First-principles data

Within PBEsol-1/2, Ba2GdInSe5 (Cmc21, orthorhombic) (at the r2SCAN+rVV10 geometry) is found to have a computed energy band gap of 2.10 eV. As measured, Ba2GdInSe5 (Cmc21) has a band gap of 2.24 eV (diffuse reflectance).